We ran a learned potential, quasi-harmonic to first order, on a structure that the potential relaxed and DFT didn't on LiRh2P (Fm-3m) and found that its linear thermal expansion coefficient αc at 300 K calculated with a machine learning interatomic potential is 11.8 10⁻⁶/K.

When Zn2GeO4 (I-42m) is calculated with r²SCAN, the magnetic moment is 0.00 μB/atom.

When SrThSb (No. 139) is calculated with r2SCAN+rVV10, the heat of formation is -0.90 eV atom⁻¹.

Measurements on YBi2O4Cl (P4/mmm) find an optical gap of 2.5 eV (from a Tauc plot that assumes an indirect gap, at an unstated temperature, by diffuse reflectance, on a powder). When YBi2O4Cl (No. 123) is calculated with HSE06, the calculated E_gap is 2.36 eV.

When CuBeSi (No. 129) is calculated with r²SCAN, the phonon-limited resistivity at 300 K along the most conductive direction (r2SCAN) is 6.60 μΩ cm, the resistivity anisotropy ρ_max/ρ_min (r2SCAN) is 2.04, the phonon contribution to the resistivity at 77 K (Ziman formula, r2SCAN meta-GGA) is 1.01 μΩ cm, the temperature coefficient of the phonon-limited resistivity at 300 K is 0.40 % per K, the Drude mean free time of electrons at 300 K from the r2SCAN functional is 9.6 fs and the r2SCAN plasma frequency is 8.02 eV.

We ran r²SCAN on Hf2S (P63/mmc) and found that its calculated E_gap is 0.00 eV.

We ran HSE06 on Ca3In2N4 (No. 58) and found that its average volume per atom is 15.4 Å3/atom.

When Ti4Pd3Si5 (Pm) is calculated with a learned potential, which relaxed it where DFT didn't, the MLIP-relaxed volume is 14.47 Å3/atom, the MLIP formation energy of the MLIP-relaxed structure is -0.713 eV atom⁻¹ and the energy above hull after MLIP-only relaxation is 54 meV atom⁻¹.

When KCuP3 (Fmmm) is calculated with r2SCAN+rVV10, the magnetic moment is 0.00 μB/atom.

When AgCuBr2 (No. 115) is calculated with HSE06, the calculated direct gap Eg^dir is 2.00 eV.

We ran r2SCAN+U+rVV10 on RbVBr3 (No. 194) and found that its minimum VB1–VB2 splitting over states near the VBM is 0.00 eV, its effective hole mass mh* along the direction of smallest mass is 4.88 m₀, its hole effective mass in the heaviest direction is 7.86 m₀ and its energy separation between the highest and second-highest valence bands at the VBM k-point is 0.13 eV.

We ran PBEsol on SrRu2As2 (No. 139) and found that its superconducting coherence length in the clean limit is 1827 nm, its λ × mean-squared phonon energy is 111 meV², its London magnetic penetration depth of the defect-free crystal is 68 nm and its ωln is 11.5 meV.

When BaGe(BO3)2 (No. 148) (compare: mixture) is calculated with RPBE, the volume V from the Hammer–Hansen–Nørskov functional (RPBE) is 12.49 Å3/atom and the RPBE formation energy is -2.200 eV atom⁻¹.

When BaCaS2 (R-3m) is calculated with r²SCAN, the conduction-band density of states effective mass is 1.09 m₀, the m*e along the lightest axis is 0.45 m₀, the largest principal value of the conduction-band effective mass tensor is 0.45 m₀, the interband spacing to the next-higher band at the electron band edge is 3.44 eV, the DOS effective mass md* for holes is 0.92 m₀ and the effective hole mass mh* along the direction of smallest mass is 0.78 m₀.

When Ca3SiO (No. 166) is calculated with HSE06, the magnetic moment is 0.00 μB/atom.

We ran r²SCAN on Pd2AuH2 (No. 139) and found that its ρ_calc is 13.03 g/cm^3, its energy relative to competing phases is 56 meV atom⁻¹, its cohesive energy is 3.30 eV atom⁻¹ and its DOS at the Fermi level is 0.19 per eV per atom.

We ran r²SCAN on RbLi3O2 (No. 12) and found that its conduction-band density of states effective mass is 0.61 m₀, its m*e along the lightest axis is 0.55 m₀, its largest principal value of the conduction-band effective mass tensor is 0.68 m₀, its interband spacing to the next-higher band at the electron band edge is 1.73 eV, its DOS effective mass md* for holes is 4.96 m₀ and its effective hole mass mh* along the direction of smallest mass is 2.61 m₀.

We ran r2SCAN, for the best-conducting or the mean polarisation on LiZnIn (No. 194) and found that its energy of the first plasmon for the polarisation of highest conductivity or averaged over polarisations is 11.60 eV.

When Zr5Ge3B (No. 193) is calculated with PBEsol, quasi-harmonic to first order, the mean linear thermal expansivity at 300 K calculated with the PBEsol functional is 7.5 10⁻⁶/K, the DFT-PBEsol average linear TEC in the range 300–1000 K is 8.0 10⁻⁶/K, the Grüneisen γ (PBEsol, 300 K) is 1.43 and the isochoric thermal pressure coefficient at 300 K calculated with the PBEsol functional is 3.11 MPa/K.

We ran r2SCAN, for the best-conducting or the mean polarisation on ScCd3 (No. 194) and found that its energy of the first plasmon for the polarisation of highest conductivity or averaged over polarisations is 9.60 eV.

When Pd2HgTl (No. 225) is calculated with PBEsol, the average volume per atom is 17.6 Å3/atom.

We ran HSE06 on Cs3GaS3 (No. 12) and found that its calculated direct gap Eg^dir is 3.64 eV.

We ran Boltzmann equation in r2SCAN+rVV10 on ErOCl (No. 166) (temperature: 300) and found that its κl,avg (300 K, phonon BTE, r2SCAN) is 13.93 W/(m K), its lowest directional κL at 300 K (r2SCAN, phonon BTE) is 1.71 W/(m K) and its κL,max/κL,min (r2SCAN+vdW, 300 K) is 11.7.

We ran r2SCAN+rVV10 on TiRhAs (No. 62) and found that its magnetic moment is 0.00 μB/atom.